Within LAK, BaPbZr2O6 (space group P4/mmm, no. 123) (remark: doubtful) is found to have a hole mass (harmonic mean over directions) of 1.582 m_e.
Mo4Te3S5 (space group Cm, no. 8) was studied in LDA, where its theoretical smallest direct gap equals 0.896 eV.
In2Ga2AlAs5 (space group R3m) (+3% biaxial strain in the (0001) plane, other dimensions held) was studied in PBEsol, where its theoretical band gap equals 0.0 eV.
Within LDA, 2H-WTe2 is found to have a volume of 24 Å³ per atom.
Within PBE+rVV10L, Cd2SSe (space group P-4m2, no. 115) ((001) biaxial strain, ε = -3.6%) is found to have a mean electron effective mass of 0.07 electron masses.
Hf3SnO8 (space group Amm2) (+1.5% uniaxial strain along [001], other dimensions held) was studied in PET-OMat-S (machine-learned potential), where its energy relative to the unstrained cell equals 1.790 meV/atom and its uniaxial stress, positive in tension equals 3.230 GPa.
HfZrO4 (space group P-4m2, no. 115) was studied in HSE06, where its theoretical smallest direct gap equals 5.983 eV.
Ti2TaMoSi4 (space group Pmm2, no. 25) ((001) biaxial strain, ε = +1.5%) was studied in r²SCAN, where its density of states within about 0.2 eV of the Fermi level equals 0.446 states/eV per atom, its energy relative to the unstrained cell equals 6.450 meV/atom and its mean in-plane stress, positive in tension equals 3.966 GPa.
HfSiC2 (space group P63mc) was studied in LDA, where its hole mass (harmonic mean over directions) equals 0.330 m_e.
Within PBE, trigonal Y2O2S is found to have a hole mass (harmonic mean over directions) of 1.039 m_e.
Ge2SbAsTe5 (space group P3m1, no. 156) was studied in revPBE (remark: doubtful: the gap is so narrow that the bands may be inverted), where its hole mass (harmonic mean over directions) equals 0.036 m_e.
Within PBEsol, Nb2W2As3P5 (space group Cm, no. 8) (under uniaxial strain of -1% in the [010] direction) (remark: doubtful: the average over energy may be far from the value at the Fermi level itself, and can even change the other way) is found to have a density of states within about 0.4 eV of the Fermi level of 0.281 states/eV per atom.
TiN was studied in r²SCAN, where its volume equals 9 Å³ per atom. Experiment gives it a volume of 9.51 Å³/atom (diffraction).
LiAg2Cd (space group Fm-3m, no. 225) was studied in PBE (remark: without LO-TO splitting), where its highest zone-center phonon frequency equals 282 cm⁻¹.
Al2B2N3P (space group P-6m2, no. 187) was studied in PBE+D3(BJ), where its lowest optical phonon at the zone centre (negative if imaginary) equals -26.65 cm⁻¹.
Within PBE, Mg7ZnO8 (space group P2/m) (+3% biaxial strain in the (010) plane, other dimensions held) is found to have a static dielectric constant of 16.
Within MACE-MPA-0+D3(BJ) (machine-learned potential), YAlO3 (space group R3m, no. 160) (remark: without LO-TO splitting) is found to have a highest zone-center phonon frequency of 737 cm⁻¹.
InAl2AsBi2 (space group Cm) was studied in PBEsol (remark: without LO-TO splitting), where its highest zone-center phonon frequency equals 329 cm⁻¹.
Within rVV10, AuF2 (space group Pbca, no. 61) is found to have a volume of 16 Å³ per atom.
Within LDA, InF3 (space group Pm-3m, no. 221) (using the ScF3 cell parameters) (remark: doubtful; without LO-TO splitting) is found to have a highest zone-center phonon frequency of 723 cm⁻¹.
Within PBEsol, Cd6S2Se3Te (space group P31m, no. 157) is found to have a volume of 28 Å³ per atom.
yellow TlI was studied in r²SCAN+rVV10, where its energy relative to the CsCl type structure equals -9.40 meV/atom.
Within WC, MgZnO2 (space group Cm, no. 8) (ordered, space group Cm, 44% unlike pairs) is found to have a volume of 12 Å³ per atom.
Si2CGe (space group R3m) was studied in PBE, where its volume equals 16 Å³ per atom.
Within PBE, BaZrSn2O7 (space group Imma, no. 74) is found to have a mean electron effective mass of 0.30 electron masses.
VFeBi (space group F-43m, no. 216) was studied in r²SCAN, where its hole mass (harmonic mean over directions) equals 1.064 m_e.
Within PBEsol, YLuO3 (space group R32, no. 155) (remark: without LO-TO splitting) is found to have a highest zone-center phonon frequency of 591 cm⁻¹.
PdCrO2 (space group C2/m, no. 12) was studied in PBE, where its shortest distance from Pd to its first shell of neighbours equals 2.028 Å and its longest distance from Pd to its first shell of neighbours equals 2.028 Å.
Within LDA (VWN), TaSiC2 (space group R3m, no. 160) is found to have a density of states within about 0.2 eV of the Fermi level of 0.394 states/eV per atom and a mean Fermi velocity of 3.684 10⁵ m/s.
Within r²SCAN+D3(BJ), MgZnNBr (space group R3m, no. 160) (under an applied pressure of 1.5 GPa) is found to have a hole mass (harmonic mean over directions) of 0.681 m_e.
ScAlO3 (space group C2/c) (at 4 GPa) was studied in PBE, where its mean electron effective mass equals 2.29 electron masses.
PtCuTi (space group F-43m, no. 216) was studied in PBEsol, where its formation energy equals -0.1 eV per atom.